Simulation summary

r2SCAN predicts that Ga₂HgTe₂ in P6̄m2 has a ΔEf of -0.32 eV/atom.
PBEsol, with the gap widened to HSE06's predicts that GeSiC2 in Pmc21 (carriers: holes) has a high-frequency dielectric constant with the band gap corrected to the HSE06 value of 6.8 and a static dielectric constant with the band gap corrected to the HSE06 value of 10.1.
r²SCAN+U gives W₃Si₂O₁₂ in C2/c a compression modulus of 95 GPa.
r²SCANh predicts that AcPSe3 in P21/m has a ΔEf of -1.32 eV/atom.
r2SCAN predicts that GaZn₂Nb in Cmcm has a ΔEf of -0.16 eV/atom.
r²SCAN+rVV10 gives Zn₃MgSb₄ in Pc a total magnetic moment per atom of 0.00 μ_B/atom.
r²SCAN+D4 gives Ge4Se3S in P-1 a mean atomic volume of 23.3 Å^3/atom.
r²SCAN+U gives V₂HfPbO₈ in P1̄ a mean atomic volume of 12.0 Å^3/atom.
r2SCAN predicts that CuNaF₄ in I4/mcm has a theoretical bandgap of 1.75 eV.
r2SCAN gives M'-type TaDyO₄ (remark: 4f moments left out) a total magnetic moment per atom of 0.00 μ_B/atom.
r2SCAN gives TlP in P2₁2₁2₁ a mean atomic volume of 28.1 Å^3/atom.
r2SCAN gives the (211) facet of GaCu₂Ca in Pnma a specific surface energy of 1.03 J m⁻².
r2SCAN gives Zr8N7 in C2/m a mass per unit volume of 7.11 g/cm³, an energy relative to competing phases of 1 meV per atom, an atomization energy per atom of 7.11 eV/atom and an electronic density of states at the Fermi level N(EF) of 0.30 per eV per atom.
PBEsol predicts that LaSi₂ in P6/mmm has a compression modulus of 86 GPa.
r2SCAN predicts that Al₄CON₂ in I4̄2m has a mean atomic volume of 10.8 Å^3/atom.
PBEsol predicts that the (110) facet of AlRe₄Mo₃ in Im3̄m has a specific surface energy of 3.08 J m⁻².
r2SCAN predicts that ScAgBa₂O₄ in P4/mmm has a mass per unit volume of 5.71 g/cm³, an energy relative to competing phases of -12 meV per atom and an atomization energy per atom of 5.49 eV/atom.
r²SCAN+rVV10 gives W2TeSeS2 in Cm a mean atomic volume of 20.8 Å^3/atom.
r2SCAN gives the (101̄0) facet of FeZn₃Cu₅S₉ in P31m a specific surface energy of 0.54 J m⁻².
r²SCAN+rVV10 gives the (011̄2) facet of BiAl₃In₂Sb₄ in R3m a specific surface energy of 0.66 J m⁻².
HSE06 predicts that BiCdO3 in R3 has a theoretical bandgap of 1.78 eV.
Experiment gives Al2SrO4 (P21) an optical gap of 6.5 eV (onset of fundamental absorption in VUV spectra) and a band gap of 6.5 eV. HSE06 gives Al₂SrO₄ in C2 a theoretical minimum direct band gap of 6.05 eV and a theoretical band gap in the presence of spin-orbit coupling of 5.90 eV.
r2SCAN predicts that the (101̄) facet of CdHg₂S₃ in C2 has an ionization energy of 6.17 eV.
r2SCAN predicts that Ti₃CN₂ in P3̄m1 has a theoretical bandgap of 0.00 eV.
Boltzmann equation in r²SCAN+rVV10 predicts that AgTiO₅As in Pna2₁ (temperature: 300) has a r2SCAN+vdW average phonon linewidth-to-frequency ratio at 300 K of 6.2 % and a relative coherence contribution to the lattice thermal conductivity at 300 K (dispersion-corrected r2SCAN) of 73 %.
r2SCAN gives Ta₃Rh₅Sm₅Na₃O₂₄ in P2₁/m (remark: 4f moments left out) a total magnetic moment per atom of 0.00 μ_B/atom.
r2SCAN gives NbHf₆N₇ in R3̄ a compression modulus of 284 GPa.
r2SCAN gives the (014) surface of Cu7Ag in Pmmm a work function φ of 4.78 eV.
isotropic Eliashberg theory in r²SCAN gives ErDy₆S₈ in Fm3̄m an isotropic Eliashberg Tc of 0.3 K.
r²SCAN+rVV10 predicts that C₁₁H₁₀BN₂F₃ in P1 has a total magnetic moment per atom of 0.00 μ_B/atom.
r2SCAN gives MoWC₂ in P6̄m2 a total magnetic moment per atom of 0.00 μ_B/atom.
r2SCAN predicts that MnP-type NiGe has a r2SCAN square-wire resistivity ρ (w = 8 nm, T = 300 K, any SOC correction included) of 20.5 μΩ cm, a r2SCAN Drude scattering time τ of electrons at 300 K, including any SOC correction of 17.0 fs, an electrical resistivity due to phonon scattering at 77 K in the Ziman approximation, using r2SCAN with any correction for spin-orbit interaction of 1.61 μΩ cm, a Drude plasma frequency from r2SCAN, SOC-corrected where applicable of 5.12 eV, a relative increase in electron-phonon resistivity with temperature at 300 K in r²SCAN (spin-orbit correction included, if any) of 0.366 % per K and a ratio of the resistivity along the least conductive direction to that along the most conductive of 1.25.